Within WC, Ca2Sn2SeS3 (I4/mmm) is found to have a formation energy from the elements of -1.3 eV per atom. A Ta dopant on a vanadium site in Nb2 O6 V1 (P4₂/mnm) (substitution level 1/4) was studied in r2SCAN (remark: not the ground state), where its maximum atom-resolved spin moment equals 1.823 Bohr magnetons. Within PBEsol+D3, As1 Cu1 K4 Li1 Sb1 (Cm) is found to have a computed band gap of 1.2 eV. A neutral Mg vacancy in Mg1 Ni4 Pr1 (F4̄3m) (supercell size: 24 atoms) was studied in PBEsol, where its avg. 1NN radial relaxation around the defect (+ outward, − inward) equals -0.024 Å and its maximum host-atom displacement Δr_max equals 0.330 Å. Within mBEEF, the (110) surface plane of Ag1 Al3 Cu1 (I4mm) (7.9 Å thin film) is found to have a DOS near EF (about ±0.2 eV) of 0.431 states/eV per atom. A Ba dopant on a La site in Ag3 Al4 Cu1 La2 (C222) (substitution level 1/6) was studied in r2SCAN+SOC, where its DOS near EF (about ±0.4 eV) equals 0.564 states/eV per atom. Cu1 Ni4 Ti1 (F4̄3m) was studied in LDA, where its DOS near EF (about ±0.4 eV) equals 0.750 states/eV per atom. A Hf dopant on a Sc site in scandium digermanide (ScGe₂) (C2/c) (substitution level 1/10) was studied in r2SCAN, where its DOS near EF (about ±0.4 eV) equals 0.357 states/eV per atom. A neutral Pt vacancy (next to 4 Ni, 4 Pt and 4 V) in Ni1 Pt4 V3 (Pmmm) (32-atom supercell, elemental reference states) was studied in MACE-MPA-0 (machine-learned potential), where its ΔEf equals 2.4 eV. The (010) surface of GeS2 (Fdd2) (15.0 Å film) was studied in MACE-MPA-0 (machine-learned potential), where its surface energy γ equals 0.2 J m-2. When Pt (Fm-3m) is measured, the volume is 15.08 Å³/atom (diffraction). Within EAM (force field), fcc platinum is found to have a mean atomic volume of 16 Å^3/atom. Ag2 Be1 Se2 Si1 Te2 (C2) was studied in HLE17, where its hole eff. mass (directional harmonic avg.) equals 1.053 mₑ and its median photon energy hν for optical transitions equals 5.156 eV. The (10-10) surface of MnAl6Si2 (P-62m) (11.8 Å film) was studied in optB86b-vdW (remark: doubtful: it includes the strain energy of another functional's geometry), where its surface energy γ equals 1.1 J m-2. Within MACE-MPA-0 (machine-learned potential), a neutral Pt self-interstitial in Al6 Ba1 Pt1 (P4/mmm) (32-atom supercell, elemental reference states) is found to have a ΔEf of -1.0 eV. Ir1 La1 Zn1 (P6̄m2) was studied in PET-OMat-S (machine-learned potential), where its frequency of the lowest Γ-point optical mode (negative values denote imaginary frequencies) equals 63.86 cm^-1. Within optPBE-vdW, the (001) surface of YAgSSe (P21) (13.0 Å film) is found to have a VBM depth below vacuum of 6.3 eV. Within r2SCAN+rVV10, the (001) surface of Rb2CdF4 (I4/mmm) (20.7 Å film) is found to have a VBM depth below vacuum of 6.1 eV. Within PBEsol, Na2PtS2 (Cmc21) is found to have a computed band gap of 1.1 eV. Within PBEsol, MgCuAgZn6 (Cm) is found to have a mean atomic volume of 14 Å^3/atom. Within PBEsol, a Sb dopant on a S site in Ba3 Cr2 S6 (R3̄c) (substitution level 1/24) (remark: not the ground state) is found to have a computed largest energy gap near the Fermi level of 0.299 eV and a computed ε(lowest unoccupied) − ε(highest occupied) of 0.299 eV. A neutral Nb-on-I antisite defect in I6 Nb1 V1 (P3̄1m) (supercell size: 24 atoms) was studied in r2SCAN-L, where its total spin moment per cell equals 6 Bohr magnetons and its maximum atom-resolved spin moment equals 2.470 Bohr magnetons. Experiment gives YF3 (Pnma) a volume of 11.95 Å³/atom (diffraction). YF3 (Pm-3m) was studied in rSCAN, where its mean atomic volume equals 20 Å^3/atom. Within PBEsol, Zr2PdS6 (P-1) is found to have a mean atomic volume of 20 Å^3/atom. As measured, RuAl2 (Fddd) has a band gap of 0.3 eV (polycrystal, 95% dense, Arrhenius fit of resistivity above 500 K). TiSi2-type RuAl₂ was studied in HSE03, where its computed band gap equals 0.4 eV. Within TASK, an Au dopant on a Cd site (site 2 of 2) in ordered CdIn₀.₅Al₁.₅O₄ (Cm) (substitution level 1/4) is found to have a total spin moment per cell of 1 Bohr magnetons and a maximum atom-resolved spin moment of 0.363 Bohr magnetons. Within PBEsol+DMFT, the (10-10) surface of Mn3Sn (P63/mmc) (9.3 Å film) is found to have a highest long-lived on-site d-electron moment in the paramagnetic (PM) phase of 2.660 Bohr magnetons and a largest instantaneous d-electron local moment of 3.087 Bohr magnetons. Measurements on WS2 (R3m) find an ionisation energy of 5.74 eV (film, 1 layer). An atomically thin sheet of 3R-tungsten disulfide (R3m) (2L) was studied in rev-vdW-DF2 (remark: doubtful), where its VBM depth below vacuum equals 5.6 eV. The (11-20) surface of YAgOSe (R-3m) (3.9 Å film) was studied in HISS, where its CBM depth below vacuum equals 3.4 eV. A neutral Se-on-I antisite defect (site 1 of 2) in Ba4 I2 Pd1 Se1 (P2/m) (32-atom supercell, elemental reference states) was studied in PBEsol, where its ΔEf equals -0.7 eV. Within r2SCAN, a neutral Sr vacancy in SrInB2O6 (R-3) (40-atom cell, from the pure elements) is found to have a ΔEf of 11.8 eV. Within optPBE-vdW, the (001) surface of NbMo2 (I4/mmm) (9.5 Å film) is found to have a surface energy γ of 3.7 J m-2. Within PBEsol+DMFT, a neutral N self-interstitial in C1 Cr1 N2 Ti2 (Immm) (supercell size: 30 atoms) is found to have a highest long-lived on-site d-electron moment in the paramagnetic (PM) phase of 1.935 Bohr magnetons and a largest instantaneous d-electron local moment of 2.502 Bohr magnetons.